DFT results

Within PET-OMat-S (machine-learned potential), Heusler TiNi₂In (remark: without LO-TO splitting) is found to have a highest optical phonon frequency at Γ of 215 1/cm.
Within PET-MAD-S 1.6 (machine-learned potential), GeC (Imm2) (remark: without LO-TO splitting) is found to have a highest optical phonon frequency at Γ of 873 1/cm.
Pb₂SeTe (P4/nmm) (+1.6% (001) biaxial strain) was studied in GFN1-xTB (tight binding) (remark: without LO-TO splitting), where its highest optical phonon frequency at Γ equals 169 1/cm.
InAl₆Sb₃As₄ (C2/m) was studied in PET-MAD-S 1.6 (machine-learned potential) (remark: without LO-TO splitting), where its highest optical phonon frequency at Γ equals 264 1/cm.
Within DFT-PBEsol, AuBiOSe (Cmme) (with the lattice vectors of AuBiOS) (remark: without LO-TO splitting) is found to have a highest optical phonon frequency at Γ of 409 1/cm.
Within PET-OMat-S+D3(BJ) (machine-learned potential), Sb4S4I3Cl (Cm) (on the lattice of Sb4Se4I3Cl) (remark: without LO-TO splitting) is found to have a highest optical phonon frequency at Γ of 252 1/cm.
Within PET-OMat-S (machine-learned potential), WFe₂Ni (I4/mmm) (remark: without LO-TO splitting) is found to have a highest optical phonon frequency at Γ of 245 1/cm.
Within PET-OMat-S (machine-learned potential), Ba₄CdTe₅ (I4/mmm) (remark: without LO-TO splitting) is found to have a highest optical phonon frequency at Γ of 149 1/cm.
Within GAM, In₂GaAl₂Sb₅ (R3m) (under 1 GPa pressure) (remark: without LO-TO splitting) is found to have a highest optical phonon frequency at Γ of 303 1/cm.
akimotoite (magnesium metasilicate) (ε_[0001] = +4.5%, uniaxial) was studied in DFT-r2SCAN (remark: without LO-TO splitting), where its highest optical phonon frequency at Γ equals 768 1/cm. When unstrained MgSiO3 (R-3) is measured, the highest zone-centre phonon is 802 cm⁻¹ (powder, 293 K, Raman spectroscopy).
HfSH₂ (R3m) (with the lattice vectors of HfSeH₂) was studied in DFT-PBEsol (remark: without LO-TO splitting), where its highest optical phonon frequency at Γ equals 1402 1/cm.
Rb₂Ag₂ThO₄ (C2/m) was studied in SevenNet-l3i5 (machine-learned potential) (remark: without LO-TO splitting), where its highest optical phonon frequency at Γ equals 603 1/cm.
Within DFT-PBEsol, TiV₃ (P4/mmm) (remark: without LO-TO splitting) is found to have a highest optical phonon frequency at Γ of 263 1/cm.
WNi₃ (Pm-3n) was studied in PET-OMAD-S (machine-learned potential) (remark: without LO-TO splitting), where its highest optical phonon frequency at Γ equals 411 1/cm.
ε1-tricopper germanide (Pmmn) (+3% (010) biaxial strain, out-of-plane dimension fixed) was studied in PET-OMAD-S (machine-learned potential) (remark: without LO-TO splitting), where its highest optical phonon frequency at Γ equals 195 1/cm.
Within DFT-HSE06, Nb3W (Pm-3n) (remark: without LO-TO splitting) is found to have a highest optical phonon frequency at Γ of 244 1/cm.
Within SevenNet-l3i5 (machine-learned potential), Ag₂ZnSiO₄ (I-4) (remark: without LO-TO splitting) is found to have a highest optical phonon frequency at Γ of 832 1/cm.
TiMoGeC₃ (P3m1) was studied in PET-MAD-S 1.6 (machine-learned potential) (remark: without LO-TO splitting), where its highest optical phonon frequency at Γ equals 732 1/cm.
Within DFT-r2SCAN, Sr₄BaTe₅ (I4/mmm) (remark: without LO-TO splitting) is found to have a highest optical phonon frequency at Γ of 141 1/cm.
Within DFT-r2SCAN, Pb7Si (R3m) (remark: without LO-TO splitting) is found to have a highest optical phonon frequency at Γ of 264 1/cm.
LuO₂ (P-1) was studied in DFT-r2SCAN (remark: without LO-TO splitting), where its highest optical phonon frequency at Γ equals 966 1/cm.
Within DFT-r2SCAN, Cd₃Zn₃S₂Se₄ (P3m1) (ε_[1-100] = -0.8%, uniaxial) (remark: without LO-TO splitting) is found to have a highest optical phonon frequency at Γ of 321 1/cm.
Within SevenNet-0 (machine-learned potential), Ta3PtN (Pm-3m) (remark: without LO-TO splitting) is found to have a highest optical phonon frequency at Γ of 330 1/cm.
Rb₄CdP₂ (R-3m) was studied in optB88-vdW (remark: without LO-TO splitting), where its highest optical phonon frequency at Γ equals 330 1/cm.